Calculated properties

* Be3La2As4 [#187]: PET-MAD-S 1.6 (machine-learned potential) V/N 24.2 Å³/atom
* Al3PAsSb [#156], neutral Al antisite on the Sb site, 24-atom supercell, elemental reference states: PBEsol (remark: doubtful) energy of formation 1.76 eV
* Ba3Ac [P63/mmc], Sr substituting for Ba, 1 in 18: PBEsol density of electronic states g(E) within roughly 0.4 eV on either side of the Fermi level 1.673 states/eV per atom
* Ta3B4 [Immm], (010) surface, 8.2 Å film: PBE work function Φ 4.60 eV
* Ta2O5 [Cm], neutral Ta interstitial, 42-atom cell: r2SCAN calculated largest gap near EF 2.070 eV, calculated highest occupied to lowest unoccupied eigenvalue gap 0.000 eV [measured: undoped Ta2O5 (phase not stated): band gap 3.9 eV]
* tetragonal SrHfO3 [I4/mcm]: WC calculated band gap Eg 4.04 eV [measured: SrHfO3 (cubic perovskite, Pm-3m): band gap 6.1 eV]
* beta-Si3N4 [P63/m], (0001) surface, 7.3 Å film: WC calculated direct gap Eg,dir 1.772 eV [measured: bulk Si3N4 (Fd-3m): band gap 5.05 eV]
* Cu2SnS3 [Cc], (010) surface, 11.6 Å film: PBE+D3(BJ) (remark: doubtful: the cells may differ in a second way, such as a distortion that only some of them made, so their differences needn't come from the stated change) work function Φ 4.86 eV
* Si3Ge2Sn [#44], (100) slab, H-capped slab of thickness 4.1 Å: PBEsol E_vac − E_CBM 3.36 eV
* VNiSi [P-62m]: r2SCAN (remark: not the ground state) density of electronic states g(E) within roughly 0.4 eV on either side of the Fermi level 0.626 states/eV per atom, spin polarization near the Fermi level 25.67 %, largest atomic spin magnetic moment 1.198 μB
* Ba2SrSi6N2O12 [P3]: PBEsol electron effective mass 0.47 m_0
* Li2AuGa [#216], (110) slab, 4.4 Å thick layer: r2SCAN+SOC work function Φ 3.16 eV
* Cd2MgSe3 [#119], (100) slab, 6.4 Å thick layer: PET-OMat-S+D3(BJ) (machine-learned potential) E_surf 0.54 J/m2
* CsAuTe [Pmma], Sb substituting for Te, under -2.4% of biaxial strain in the (001) plane, 1 in 8: PBEsol unit-cell edge length a 5.781 Å, b lattice parameter 5.259 Å, cell parameter along the c axis 7.417 Å, change in average atomic volume 0.371 %
* WIr3O8 [#10]: PET-OMat-S (machine-learned potential) K0 254 GPa
* ZrSi2O6 [C222]: PBEsol ΔEf -2.98 eV/atom